First-principles data

Zn4SSe2Te [P3m1] was studied in mTASK, where its hole conductivity effective mass (directional harmonic mean) equals 0.347 mₑ. Cu2PtHf [P4/mmm] was studied in SevenNet-l3i5 (machine-learned potential) (remark: without LO-TO splitting), where its highest optical phonon frequency at Γ equals 173 cm⁻¹. ZrSrSb [I4/mmm] was studied in r²SCAN, where its DOS within ~0.2 eV of EF equals 0.923 states/eV per atom. Within WC, gamma′-Ni3Al [Pm-3m] (-1% uniaxial strain along [001]) is found to have a DOS within ~0.2 eV of EF of 1.083 states/eV per atom, an average vF of 2.171 10⁵ m/s, a spin polarisation near the Fermi level of -16.80 % and a maximum local spin moment of 0.143 μB. In experiments on unstrained Ni3Al (cubic Cu3Au type (L1_2), Pm-3m), the ordered moment is 0.075 μB (for Ni, magnetisation). AuLa2 [P-3m1] was studied in GGA-PBEsol, where its E_f equals -0.34 eV atom⁻¹. Within HSE, dreyerite (bismuth vanadium tetraoxide) (+2.25% biaxial strain in the (001) plane, other dimensions held) is found to have a calculated lowest direct band-gap energy E_dir of 4.151 eV, a total energy per atom referenced to zero strain of 9.782 meV/atom and an average in-plane stress (tensile positive) of 4.501 GPa. LuNaO2 [P6_3/mmc] was studied in HSE, where its calculated electronic band gap equals 5.27 eV. AlPtV [F-43m] (on the lattice of TaPtAl) was studied in HSE12, where its calculated electronic band gap equals 1.42 eV.